Crystal, Symmetry, Case, Theory, Remark, Result, observed
Lu2Si2O7, P41212, "neutral O vacancy (site 2 of 4), 44-atom cell", DFT (PBEsol), -, computed widest gap in the density of states around EF 2.945 eV; computed E_LUMO − E_HOMO 2.945 eV, "undoped Lu2Si2O7 (C2/m): optical gap = 7.15 eV (10 K, exciton peak in synchrotron VUV luminescence excitation)"
YScIn2N4, P2/m, "neutral N vacancy (next to 3 In, 2 Sc and 1 Y), 32-atom cell", HSE06 hybrid DFT, -, computed widest gap in the density of states around EF 1.431 eV; computed E_LUMO − E_HOMO 0.000 eV, -
Ca2NI, P63/mmc, "neutral N vacancy, 32-atom cell", HSE06 hybrid DFT, "doubtful: the run may have ended in a false, metastable or unconverged electronic or spin state", computed widest gap in the density of states around EF 1.783 eV; computed E_LUMO − E_HOMO 0.000 eV; total spin magnetic moment of the cell 0.500 μB; highest spin moment of any atom 0.019 μB, -
rhombohedral Sr₃CoPtO₆, R-3c, "Co-site In (In(Co)), 1 of 4 replaced", SOGGA, "doubtful: the run may have ended in a false, metastable or unconverged electronic or spin state", computed widest gap in the density of states around EF 0.786 eV; computed E_LUMO − E_HOMO 0.000 eV, -
tetragonal ordered ZnSe₀.₅Te₀.₅, I-42d, "Te-site Bi (Bi(Te)), 1 of 8 replaced", HSE06 hybrid DFT, -, computed widest gap in the density of states around EF 1.544 eV; computed E_LUMO − E_HOMO 0.000 eV, "undoped ZnSe0.5Te0.5 (alloy, F-43m): band gap = 2.12 eV"
monoclinic Zn₆SSe₂Te₃, Cm, -, rMS-RPBEl, -, computed widest gap in the density of states around EF 0.695 eV; computed E_LUMO − E_HOMO 0.695 eV, -
trigonal AgAlS₂, P3m1, "Ag-site As (As(Ag)), 1 of 9 replaced", r2SCAN meta-GGA, -, computed widest gap in the density of states around EF 1.140 eV; computed E_LUMO − E_HOMO 0.376 eV, "AgAlS2 (I-42d): band gap = 3.19 eV (the energy of the direct band-edge exciton, at 300 K, by thermoreflectance spectroscopy, on a single crystal)"
Hf₂SnS₆, -, 2D form, HSE06 hybrid DFT, -, computed widest gap in the density of states around EF 1.693 eV; computed E_LUMO − E_HOMO 1.693 eV, -
triclinic Na₂ZrGe₂O₇, P-1, -, HSE06 hybrid DFT, -, computed widest gap in the density of states around EF 5.681 eV; computed E_LUMO − E_HOMO 5.681 eV, -
Ge, -, "Mo at a substitutional site (Mo(Ge)), 1 of 54 replaced", GW (G0W0 from r2SCAN), "doubtful: the step to a band edge, which was taken from another method's bands, may not hold here", computed widest gap in the density of states around EF 0.588 eV; computed E_LUMO − E_HOMO 0.588 eV, -
triclinic CsSnFBr₂, P-1, "neutral Br self-interstitial (Brᵢ), 30-atom host supercell", HSE06 hybrid DFT, -, computed widest gap in the density of states around EF 2.213 eV; computed E_LUMO − E_HOMO 1.055 eV; total spin magnetic moment of the cell 1 μB; highest spin moment of any atom 0.145 μB, -
tetragonal RbMnCl₂Br, I4/mcm, "neutral Cl vacancy (V(Cl)), 30-atom host supercell", r2SCAN meta-GGA, -, computed widest gap in the density of states around EF 3.243 eV; computed E_LUMO − E_HOMO 0.000 eV, -